Simulation summary

PBEsol predicts that a (110)-oriented elpasolite-type Cs2AgInF6 surface (thickness t = 12.7 Å) has a theoretical direct gap E_g,dir of 2.113 eV.

PBE+D3(BJ) predicts that a (010)-oriented ordered In0.5Al0.5P surface (space group Cm) (thickness t = 6.0 Å) (remark: doubtful: it includes the strain energy of another functional's geometry) has a surface energy γ of 0.94 J/m^2.

PBEsol predicts that a (110)-oriented TiVFe2 surface (space group P4/mmm) (thickness t = 8.1 Å) (remark: doubtful) has a density of states N(E) averaged over approximately E_F ± 0.2 eV of 0.719 states/eV per atom.

As measured, W0.5Mo0.5Se2 (monolayer, P63/mmc) has an optical gap of 1.57 eV (monolayer, 300 K, photoluminescence). PBE0@PBE gives ordered W0.5Mo0.5Se2 (space group Cm) a theoretical bandgap energy of 1.92 eV.

PET-OMat-S (machine-learned potential) predicts that a (010)-oriented lead chromate surface (space group Cmmm) (thickness t = 10.1 Å) has a surface energy γ of 0.47 J/m^2.

Measurements on LiBr (Fm-3m) find a band gap of 7.6 eV (rock salt, mostly low-temperature values). HSE06@PBE predicts that NaCl-type lithium bromide has a theoretical bandgap energy of 6.29 eV.

PBE+D3(BJ) predicts that a sheet of CoSO (space group P3m1) (2 layers) has a total magnetic moment per atom of 0.03 Bohr magnetons per atom.

PBEsol predicts that Se substituting for N (site 2 of 2) in β-Sn3N4 (space group P63/m) (1 in 16) has a cell parameter a of 9.013 angstrom, a lattice parameter c of 3.464 angstrom, an average distance from the impurity site to the 3 nearest atoms of 2.596 angstrom and a relative change in volume per atom of 5.037 %.

r2SCAN predicts that a neutral Sc interstitial in half-Heusler ScNiSb (space group F-43m) (24-atom cell, from the pure elements) has a defect formation enthalpy ΔH_f of 2.83 eV.

HSE06 gives a (001)-oriented RbBiO2 surface (space group C2/c) (thickness t = 12.6 Å) an electron affinity of 1.89 eV.

r2SCAN predicts that W-site Nb (Nb_{W}) (site 1 of 2) in ordered W0.75Mo0.25Si2 (space group P2/m) (1-in-6 replacement) (remark: doubtful: it includes the strain energy of another functional's geometry) has an energy of substitution of -0.29 eV.

PBE+D3(BJ) gives a two-dimensional (2D) nanosheet of MnBi2Se2Te2 (space group R3m) (1 layer thick) a formation energy per atom of -0.25 eV per atom.

rev-vdW-DF2 predicts that a two-dimensional (2D) nanosheet of CdFeCl4 (space group C2/m) (1 layer thick) has a workfunction of 5.72 eV.

r2SCAN+rVV10+SOC gives a neutral C vacancy (V_{C}) (next to 5 Nb and 1 Ti) in TiTaNb2C4 (space group P4mm) (calculated in a cell of 32 atoms) a density of states N(E) averaged over approximately E_F ± 0.4 eV of 0.323 states/eV per atom.

r2SCAN predicts that Ru-site Ag (Ag_{Ru}) in LaRu2P2 (space group I4/mmm) (Ag doping level: 10%) has a cell parameter a of 3.997 angstrom, a lattice parameter c of 11.30 angstrom, an average distance from the impurity site to the 4 nearest atoms of 2.528 angstrom and a relative change in volume per atom of 1.665 %.

PBE+D3(BJ) gives Bi3SbTe6 (space group Cm) a cell parameter a of 20.28 angstrom, a b-axis lattice constant of 4.355 angstrom, a lattice parameter c of 7.553 angstrom, a density ρ of 7.595 g/cc, a ⟨d_NN⟩ of 3.069 angstrom and a conventional-cell β of 97.08 deg.

PET-MAD-S 1.6 (machine-learned potential) predicts that Cs2PtCl5F (space group I4mm) has a modulus of rigidity (Hill average) of 7.36 GPa, a Hill-averaged Young's modulus of 18.36 GPa, a highest phonon frequency at q = 0 for the cell used in the calculation of 505.1 cm^-1, a Cs2PtF6–Cs2PtCl6 mixing energy (Fm-3m endmembers as reference) of 17.03 meV per atom, a Poisson's ratio (Hill) of 0.247 and a polycrystalline longitudinal elastic wave velocity v_l of 2.307 km/s.

PBE predicts that Zn3SSeTe (space group P3m1) has a theoretical maximum bandgap in the neighbourhood of the Fermi energy of 0.314 eV and a theoretical HOMO-LUMO energy gap ΔE_HL of 0.314 eV.

PET-OMAD-S (machine-learned potential) gives CaAs3 (space group C2/m) a modulus of rigidity (Hill average) of 27.18 GPa, a Hill-averaged Young's modulus of 68.15 GPa, a Poisson's ratio (Hill) of 0.254, a polycrystalline longitudinal elastic wave velocity v_l of 4.082 km/s, a transverse sound velocity v_t of the polycrystalline aggregate of 2.345 km/s and a θ_D^el of 275.7 K.

rVV10 gives a (001)-oriented AuGa surface (space group Pnma) (thickness t = 9.5 Å) a density of states N(E) averaged over approximately E_F ± 0.2 eV of 0.364 states/eV per atom.

HSE06+D3(BJ) gives the (010) surface of Mg4Se3Te (space group Cm) (6.5 Å film) a theoretical direct gap E_g,dir of 3.565 eV.

PBE predicts that S substituting for N (site 1 of 6) in Hf2TiNb3N6 (space group P3m1) (1 in 24) has an energy of substitution of 3.01 eV.

PBE gives a neutral O interstitial defect (O_{i}) in ordered Sn0.5Ge0.5 (space group R-3m) (28-atom host supercell, Sn-rich regime) a defect formation enthalpy ΔH_f of -1.43 eV.

When CuInS0.5Se1.5 (alloy, I-42d) is measured, the band gap is 1.0 eV (film, spray pyrolysis). mBJ gives Se-site As (As_{Se}) (site 2 of 2) in Cu2In2SSe3 (space group C2) (As doping level: 16.7%) a theoretical maximum bandgap in the neighbourhood of the Fermi energy of 0.384 eV and a theoretical HOMO-LUMO energy gap ΔE_HL of 0.000 eV.

r2SCAN predicts that Si-site In (In_{Si}) (site 5 of 7) in ordered Sn0.125Si0.875C (space group Cm) (1-in-14 replacement) has a cell parameter a of 21.54 angstrom, a b-axis lattice constant of 3.158 angstrom, a lattice parameter c of 5.496 angstrom, an average distance from the impurity site to the 4 nearest atoms of 2.145 angstrom and a relative change in volume per atom of 3.016 %.

LDA predicts that the (100) surface of NaFeAs (space group P4/nmm) (3.9 Å film) (remark: doubtful) has a density of states N(E) averaged over approximately E_F ± 0.2 eV of 1.276 states/eV per atom.

LDA gives the (11-20) surface of SbAs (space group R3m) (6.1 Å film) a theoretical direct gap E_g,dir of 0.238 eV.

PBE predicts that a (11-20)-oriented YScAlN3 surface (space group P3m1) (thickness t = 8.0 Å) has a theoretical direct gap E_g,dir of 0.944 eV.

SCAN predicts that sodium zinc fluoride (space group Pm-3m) (remark: doubtful) has a harmonic average of the effective mass of holes over crystal directions of 1.103 m0.

vdW-DF-C09 predicts that a (100)-oriented Co6Pd surface (space group C2/m) (thickness t = 4.2 Å) has a workfunction of 4.39 eV.

PET-MAD-S 1.6 (machine-learned potential) gives LaThRu6B4 (space group P6/mmm) a modulus of rigidity (Hill average) of 111.3 GPa, a Hill-averaged Young's modulus of 283.3 GPa, an elastic constant C11 of 372.8 GPa, an elastic constant C12 of 169.7 GPa, an elastic constant C13 of 90.81 GPa and an elastic constant C33 of 424.0 GPa.

HSE03 predicts that a (010)-oriented InGa2As3 surface (space group Imm2) (thickness t = 18.7 Å) has an E_vac − E_VBM of 5.16 eV.